Simulation summary

We ran PBEsol on zinc-blende InN (biaxially strained by -0.8% in the (001) plane) and found that its calculated band gap is 0.00 eV. Experiment gives unstrained InN (zincblende, F-43m) a band gap of 0.61 eV (direct).

We ran PBEsol on a 2D sheet of SnHgSeTe (biaxially strained in plane by +2.25%) and found that its calculated band gap is 0.33 eV.

When Mn3SnC (No. 166) is calculated with r2SCAN, the calculated band gap is 0.00 eV. In the lab, Mn3SnC (Pm-3m) shows a band gap of 0 eV (a metal, no gap).

When ordered Hf0.25Zr0.5Ti0.25O2 (No. 21) is calculated with PBEsol, the calculated band gap is 3.04 eV.

When CuGaSeTe (No. 156) is calculated with r2SCAN, the calculated band gap is 0.00 eV. When CuGaSeTe (I-42d) is measured, the band gap is 1.4 eV (film, optical transmittance and reflectance).

When 2H-MoTe2 (P63/mmc) (+1% uniaxial strain along [11-20]) is calculated with HSE06@PBE, the calculated band gap is 1.10 eV. In the lab, unstrained MoTe2 (P63/mmc) shows a band gap of 1.0 eV (single crystal, resistivity versus temperature).

We ran LAK on InAl2P3 (No. 156) (+2% uniaxial strain parallel to [1-100]) and found that its calculated band gap is 1.97 eV.

We ran GW (G0W0@LDA) on cubic ZnTe (biaxially strained by +3.6% in the (001) plane) and found that its calculated band gap is 1.37 eV. In the lab, unstrained ZnTe (F-43m) shows a band gap of 2.26 eV.

We ran PBE0 on Al3PAs2 (No. 156) (-3% uniaxial strain parallel to [11-20]) and found that its calculated band gap is 2.48 eV.

When AlSb (F-43m) is calculated with PBE0, the calculated band gap is 2.34 eV. Measurements on AlSb (F-43m) find a band gap of 1.6 eV (300 K).

When VSTe (No. 160) (at 2 GPa) is calculated with vdW-DF-cx, the calculated band gap is 0.00 eV.

We ran rSCAN on Na3NbO8 (No. 121) and found that its calculated band gap is 3.23 eV.

When LiBO2 (No. 14) (biaxially strained by -1% in the (001) plane) is calculated with r2SCAN, the calculated band gap is 6.22 eV. Experimentally, unstrained LiBO2 (P21/c) has an optical gap of 7.56 eV (vacuum-UV transmission cutoff).

We ran HSE06@PBE on Cs2SiCl2F4 (No. 139) (biaxially strained by -0.5% in the (110) plane) and found that its calculated band gap is 7.00 eV.

We ran LDA on IrCu2Al6 (P2/m) (at 12 GPa) and found that its calculated band gap is 0.00 eV.

We ran r2SCAN+rVV10 on AgTlTe2 (I-4m2) and found that its calculated band gap is 0.00 eV. Experiment gives AgTlTe2 (phase not stated) a band gap of 0.6 eV.

When a sheet of HfPt3Se8 (+2.4% biaxial strain in its plane) is calculated with optB86b-vdW, the calculated band gap is 0.76 eV.

When ordered BaCd0.5Hg0.5Se2 (No. 31) is calculated with HSE06@PBE, the calculated band gap is 1.78 eV.

When CdInAlO4 (No. 160) (at 5 GPa) is calculated with PBE, the calculated band gap is 1.03 eV.

We ran WC on ordered Ge0.75Si0.25 (No. 156) (sheared by +2.25% between the [0001] and [11-20] axes) (remark: doubtful: the gap is so narrow that the bands may be crossed or inverted) and found that its calculated band gap is 0.02 eV.

When ZrZn3 (No. 221) is calculated with AM05, the calculated band gap is 0.00 eV.

When ordered Hf0.5Ti0.5Si (No. 38) (lattice fixed to that of HfTiGe2) is calculated with PBEsol+SOC, the calculated band gap is 0.00 eV.

We ran PBEsol on CoNi3Ge4 (No. 6) (biaxially strained by -2.4% in the (001) plane) and found that its calculated band gap is 0.00 eV.

When a 2D sheet of ordered MoSe1.75S0.25 (biaxially strained in plane by +2%) is calculated with HSE06@PBE, the calculated band gap is 1.85 eV.